First-principles data

Q: What does r²SCAN give for Ti₁₆Cu₁₁P₁₆Te₈ in P-3m1, trigonal?
A: The V/N is 17.2 A^3/atom.

Q: What does HSE06 give for MgTa2O6 in Pbcn?
A: The calculated E_g (direct) is 5.89 eV and the bandgap calculated with spin–orbit coupling (SOC) is 5.78 eV.
Experimentally, MgTa2O6 (P42/mnm) has a band gap of 4.28 eV (absorption edge in optical transmission) and an optical gap of 4.28 eV (at an unstated temperature, from the absorption edge in transmission, on a single crystal).

Task: estimate the HSE06 result for wurtzite boron monoarsenide.
Answer: calculated band-gap energy 1.78 eV
Experimentally, BAs (cubic (zinc blende), F-43m) has a band gap of 1.82 eV (single crystal, 300 K, UV-visible absorption).

Task: estimate the r²SCAN+rVV10 result for the (103) surface of Ta2ReAu2 in I4/mmm.
Answer: surface formation energy 2.59 J m-2

Task: estimate the r²SCAN+rVV10 result for the (0001) surface of Zn₂ScTe₄ in P-3m1, trigonal.
Answer: surface formation energy 0.18 J m-2

Q: What does PBEsol give for the (110) surface of ScTa₃C₃ in Cmcm, orthorhombic?
A: The work function φ is 3.23 eV.

Task: estimate the r²SCAN result for Fe₁₂GeSi₈Te₃ in P4mm, tetragonal.
Answer: K_0 50 GPa

Q: What does r²SCAN give for the (10-10) surface of Ac₂Ti₃O₉ in P-3m1, trigonal?
A: The surface formation energy is 1.06 J m-2.

Task: estimate the r²SCAN result for Ti2Os3Ge in P-3m1.
Answer: magnetic moment 0.00 μB/atom

Task: estimate the r²SCAN result for K₂Nb₅O₈ in P4/mmm, tetragonal.
Answer: magnetic moment 0.00 μB/atom

Task: estimate the r²SCAN result for LiZr3Pd2N in Pmma.
Answer: K_0 111 GPa

Q: What does HSE06 give for CuAlF₄ in P2₁/c, monoclinic?
A: The calculated E_g (direct) is 3.93 eV, the ρ is 3.42 g/cm^3 and the energy relative to the most stable decomposition products is 82 meV per atom.

Q: What does r²SCAN give for the (010) surface of Zr₃Ni₂Si₃ in Cmcm, orthorhombic (no spin)?
A: The work function φ is 3.22 eV.

Task: estimate the r²SCAN result for dicalcium diarsenate in P-1, triclinic.
Answer: K_0 91 GPa

Q: What does r²SCAN+U give for Cr₄Mo₂O₉ in P-3c1, trigonal?
A: The ρ is 5.77 g/cm^3 and the energy relative to the most stable decomposition products is 5 meV per atom.

Task: estimate the r²SCAN result for Ca11CdO12 in P4/mmm.
Answer: G-modulus 80 GPa and tensile modulus 195 GPa

Task: estimate the HSEsol result for BaMg₁₆Zn₁₅Te₃₂ in P1, triclinic.
Answer: formation energy per atom -0.81 eV/atom

Task: estimate the r²SCAN result for the (010) surface of NdPbGe in Cmcm, orthorhombic.
Answer: surface formation energy 0.66 J m-2

Task: estimate the r²SCAN result for the (111) surface of L12 NiPt₃.
Answer: surface formation energy 1.70 J m-2

Task: estimate the r²SCAN result for Ni₂₁Cd₅In₉Sb₇ in P-6, hexagonal (remark: the magnetic order is undecided).
Answer: maximum local magnetic moment 0.11 μ_B, magnetization 0.03 T and magnitude of the spin polarization at the Fermi level 18 %

Task: estimate the HSE06 result for InAlS3 in P61.
Answer: calculated band-gap energy 2.86 eV

Q: What does r²SCAN give for Rb₂Cr₄O₇ in P2₁/m, monoclinic?
A: The calculated band-gap energy is 2.03 eV.

Task: estimate the r²SCAN result for Zn₇In₂As₂Se₇ in F222, orthorhombic.
Answer: ρ 5.33 g/cm^3, energy relative to the most stable decomposition products 30 meV per atom and cohesive energy E_c 2.86 eV/atom

Task: estimate the r²SCANh result for Li₃LaAs₂ in P-3m1, trigonal.
Answer: calculated band-gap energy 1.15 eV

Q: What does r²SCAN give for La₂OTe₂ in Pmmn, orthorhombic?
A: The formation energy per atom is -2.57 eV/atom.

Task: estimate the r²SCAN result for CoNi₈Cu₆ in P-3m1, trigonal.
Answer: ρ 9.26 g/cm^3, energy relative to the most stable decomposition products 13 meV per atom, cohesive energy E_c 4.35 eV/atom and electronic density of states at the Fermi level N(E_F) 0.78 per eV per atom

Task: estimate the HSE06+MBD-FI (on r²SCAN+rVV10's structures) result for BiMnSbSeS₃ in Cmc2₁, orthorhombic (scheme: MBD-FI, parts: layers).
Answer: exfoliation energy at the HSE06+MBD-FI level 22.2 meV Å⁻²

Q: What does r²SCAN give for Cu₆InGe in P4/mmm, tetragonal?
A: The magnetic moment is 0.00 μB/atom.

Q: What does r²SCAN give for RbSc₄Zr₃N₈ in P2/m, monoclinic?
A: The formation energy per atom is -1.91 eV/atom.

Task: estimate the r²SCAN result for diniobium pentoxide in Pmmn, orthorhombic.
Answer: magnetic moment 0.00 μB/atom

Task: estimate the r²SCAN result for the (011) surface of Co₂Ni₃Be₄Si₂ in Immm, orthorhombic.
Answer: surface formation energy 2.29 J m-2

Q: What does a search for surface states (r²SCAN+rVV10) give for SrMgSbCl in R-3m, rhombohedral (face: (1 1 0), atoms: as cut)?
A: The calculated total in-gap energy width of surface states is 0.35 eV, the calculated in-gap extent of occupied surface states above the bulk VBM is 0.00 eV and the calculated band gap narrowing due to unoccupied surface states is 0.35 eV.